First-principles data

Compound  Symmetry  System  expt.  Theory  Remark  Result
Al3CrO6  P21/m  -  -  r2SCAN+U  -  volume 9.7 Å³/atom
hexagonal MoP  -  (20-21) face  -  r²SCAN  -  surface energy 2.26 J/m2
Ni3Pd2Au  P-1  (001) surface  -  RPBE  on the first side of (001), next to Au and Pd  barrier to splitting gaseous O2 in RPBE 0.92 eV; barrier to splitting adsorbed O2 in RPBE 1.16 eV; transition-state energy for splitting O2 in RPBE 0.92 eV; energy of O2's fragments side by side in RPBE 0.61 eV
In6IrLi9MgPd7  P2  -  -  r2SCAN+rVV10  -  calculated band gap 0.00 eV
AlSb  F-43m  -  -  HSE  -  complexity factor of the holes in HSE06 2.0; hole mass in HSE06, in the lightest direction 0.38 mₑ; hole mass in HSE06, in the heaviest direction 0.38 mₑ; least vertical distance from the holes' band to the next, near its edge, in HSE06 0.00 eV; assured complexity factor of the holes in HSE06 2.0; assured density-of-states mass of the holes in HSE06 0.61 mₑ
Mo2O8PbSr  I-4  -  -  r2SCAN+rVV10  -  density 5.85 g/cm³; energy above competing phases 0 meV/atom; cohesive energy 5.72 eV/atom
Ag16Ca7CdTe16  P2/m  -  -  HSEsol  -  calculated band gap 0.97 eV
Ga2HgS4  I-4  -  -  HSE06+D3  -  formation energy -0.69 eV/atom
N24Si7Sn5Zn12  C2  (20-1) face  -  r²SCAN  -  surface energy 1.97 J/m2
AsCa5Pd2  I4/mcm  H_i  -  r²SCAN  -  binding energy of one added H atom 0.93 eV; volume that one added H atom takes up -1.8 Å³; change of the cell's net moment with one H atom added 0.00 μB
InLaSb  P4/nmm  -  -  r2SCAN+rVV10  -  mean surface energy of the equilibrium shape 0.59 J/m²; flatness of the equilibrium shape 1.26; elongation of the equilibrium shape 1; sphericity of the equilibrium shape 0.84; formation energy of a 5 nm particle -0.800 eV per atom
CdHfMgTe4  I-4  -  -  r2SCAN+rVV10  -  bulk modulus 25 GPa
BaCdO2  Pnma  (014) face  -  r²SCAN  -  surface energy 0.88 J/m2
Cu2GaS3  Imm2  -  -  r²SCAN  -  formation energy -0.58 eV/atom
CsCl-type InNi  -  -  -  r²SCAN  -  root-mean-square Fermi velocity 8.18 10⁵ m/s; plasma frequency along a 7.02 eV; plasma frequency along b 7.02 eV; plasma frequency along c 7.02 eV
Ir2Ni8PbTe2Zn8  I4/mmm  -  -  r²SCAN  -  calculated band gap 0.00 eV
BiGa16In7N24  Pm  -  -  HSE  -  density 6.70 g/cm³
Hf2Os4SiSn  P4/mmm  (111) face  -  r²SCAN  -  surface energy 2.42 J/m2
Lu2CdSe4  Imma  -  Lu2CdSe4 (spinel, Fd-3m): density = 6.7 g/cm³  r2SCAN+rVV10  -  density 7.23 g/cm³; energy above competing phases 69 meV/atom; cohesive energy 4.68 eV/atom
Ti2MoTe2S4  R-3m  -  -  r²SCAN  -  shear modulus 21 GPa; Young's modulus 52 GPa
Be4CdPo4Te  I-4  -  -  HSE  -  calculated least direct gap 2.19 eV; calculated band gap with spin-orbit coupling 1.44 eV
In3S3Si4  P-3m1  -  -  HSE  -  calculated band gap 1.54 eV
OsRuTe4  P212121  (100) face  -  r2SCAN+rVV10  -  surface energy 1.26 J/m2
BrGaS4Zn3  I-4  -  -  DD-RSH-CAM  -  calculated band gap by DD-RSH-CAM 3.12 eV
GeN2Zn  I-42d  -  GeN2Zn (orthorhombic, Pna21): band gap = 3.3 eV  DD-RSH-CAM with spin-orbit coupling  -  calculated band gap 3.41 eV
Cs2O5Th2  C2/m  -  -  r²SCAN  -  volume 22.0 Å³/atom
Al2O8TiV3  R-3m  -  -  r²SCAN  the magnetic order is undecided  largest atomic moment 1.93 μB; magnetisation 0.13 T; size of the spin polarisation at Fermi level 47 %; lead of parallel spins over the best other order -107 meV per magnetic atom
Ca3SnTe4  I4/mmm  -  -  HSE06 with spin-orbit coupling  -  excess of the least direct gap over the band gap by HSE06 with spin-orbit coupling 0.00 eV; narrowing of HSE06's band gap by spin-orbit coupling 0.19 eV
As15AuGa15I  Cm  (010) face  -  r²SCAN  -  surface energy 0.55 J/m2
Mg13NbV6F40  Pmmm  (101) surface  -  r2SCAN+U  may be polar  surface energy 1.00 J/m2
AlMg15Se8Te8  R3m  (01-12) face  -  r²SCAN  -  surface energy 0.42 J/m2
ILuO  P4/nmm  -  volume = 22.80 Å³/atom (293 K, diffraction)  r²SCAN  -  volume 23.6 Å³/atom